First-principles data

* HfWMo2N4 (P2/m), at 4 GPa: revPBE volume 11 Å³/atom
* rhombohedral BiLiCl$_6$ (R$\bar{3}$), +2% [0001] uniaxial strain: PBEsol lowest optical phonon at the zone centre (negative if imaginary) 66.08 cm⁻¹
* WReS2Se2 (Pm): r²SCAN+D3(BJ) density of states within about 0.4 eV of the Fermi level 0.379 states/eV per atom
* D024 HfPd3 (P63/mmc): r²SCAN+SOC (remark: doubtful: it includes the strain energy of another functional's geometry) formation energy -0.9 eV/atom [measured: formation enthalpy -354 kJ/mol]
* hexagonal MoLa$_2$N$_2$O$_2$ (P$\bar{6}$m2), external pressure of 10 GPa: PBE volume 14 Å³/atom
* monoclinic Zn$_3$As$_2$O$_8$ (C2/c), lattice fixed to that of Zn$_3$P$_2$O$_8$: HSE06@PBE theoretical smallest direct gap 4.172 eV
* monoclinic ordered CdSn$_2$S$_{1.5}$Se$_{1.5}$ (P2/m), ε$_{biax}$ = +3% in the (100) plane, all other strains zero: PBEsol mean distance to the nearest neighbour 2.854 Å, shortest distance from Se to its first shell of neighbours 2.718 Å, longest distance from Se to its first shell of neighbours 3.064 Å
* BiScSe$_2$Te, sheet: PBE (remark: doubtful) ionization potential 4.9 eV
* hexagonal FeSb (P6$_3$/mmc): PBEsol (remark: without LO-TO splitting) highest zone-center phonon 254 cm-1
* monoclinic ZnBaOSe (Pm), biaxial ε$_∥$ = -1.5%, (001) plane: HSE03 theoretical band gap 1.6 eV
* KCrAs2S7 (C2), +2.4% biaxial strain in the (001) plane: SevenNet-0 (machine-learned potential) volume 28 Å³/atom
* trigonal ordered ZnS$_{0.875}$Se$_{0.125}$ (P3m1), +2% [0001] uniaxial strain: PET-OMAD-S (machine-learned potential) energy relative to the unstrained cell 2.810 meV/atom, uniaxial stress, positive in tension 2.312 GPa